{"compound": "A15 SnTa₃", "method": "r2SCAN", "lattice constant a [Å]": 5.293, "density [g/cm³]": 14.81, "mean distance to the nearest neighbour [Å]": 2.725, "mean distance from Sn to its 12 nearest neighbours [Å]": 2.959, "experiment": "a = 5.276 Å (diffraction)"}
{"compound": "tetragonal HgLi₂Se₄Si", "space_group": "I-42m, #121", "method": "HSE06", "lattice constant a [Å]": 5.756, "lattice constant c [Å]": 11.59, "density [g/cm³]": 4.832, "mean distance to the nearest neighbour [Å]": 2.393, "shortest distance between two atoms [Å]": 2.280}